First-principles data

1. cubic PrB6 (praseodymium hexaboride) (space group Pm-3m): rev-vdW-DF2 (remark: 4f levels left out) computed band gap 0.00 eV
2. cubic Mg3Al2Si3O12 (space group Ia-3d): r2SCANh computed band gap 7.03 eV; vs lab value: band gap 8.7 eV (pyrope, 300 K, normal-incidence specular reflectance)
3. Ca2ZnSi2O7 (space group P-421m): BLYP computed band gap 4.10 eV
4. tetragonal Rb2Cu2TiS4 (space group P42/mcm): B3LYP computed band gap 3.03 eV; vs lab value: band gap 2.19 eV (optical absorption)
5. ZnSnSb2 (space group I-42d): r2SCAN0 computed band gap 1.35 eV; vs lab value: band gap 0.4 eV (chalcopyrite, 298 K)
6. Bi3(TeO6)(BO3) (space group P63): LDA computed band gap 2.75 eV
7. CaSi2B2O8 (space group Pnma): HSE06+D3 computed band gap 7.78 eV
8. GdCd4O(BO3)3 (space group Cm): r2SCAN computed band gap 2.63 eV